DFT results

PBE+D3(BJ) predicts that orthorhombic AsP (Cmc2_1) (remark: doubtful) has an energy of mixing from P and As in the Cmce structure of 47.29 meV/atom.

DFT-PBE predicts that the (100) surface plane of tetragonal LaRu2As2 (I4/mmm) (slab thickness = 6.3 Å) has a work function of 3.97 eV.

DFT-PBEsol predicts that a neutral Mo-site vacancy (V(Mo)) in rhombohedral ordered W0.25Mo0.75 (R-3m) (supercell size: 32 atoms, chemical potential limit: W-rich) has a defect formation energy of 3.03 eV.

DFT-PBE gives the (001) surface plane of FeSi-type manganese silicide (slab thickness = 6.8 Å) a work function of 4.30 eV.

In the lab, Mn2As (P4/nmm) shows a volume of 14.86 Å³/atom (diffraction). DFT-PBEsol gives tetragonal dimanganese arsenide (P4/nmm) a volume of 13.2 Å³ per atom.

DFT-PBEsol gives In substituting for Sn (next to 6 Te) in Sn2GeSeTe2 (P3m1) (12.5% In) a lattice constant a of 4.250 Å, a lattice constant c of 10.59 Å, a mean distance from the doped site to its 6 nearest neighbours of 3.126 Å and a change in volume per atom of -1.014 %.

revPBE predicts that the (100) surface plane of orthorhombic silver(I) selenide (P2_12_12_1) (slab thickness = 9.0 Å) has an electron affinity of 4.09 eV.

PW91 gives Ni incorporated on the Li sublattice (Ni(Li)) (3-fold site) in rhombohedral Li2HfWO6 (R3) (site fraction 1/8) a net spin moment of the cell of 1.036 μB and a largest spin moment on one atom of 1.342 μB.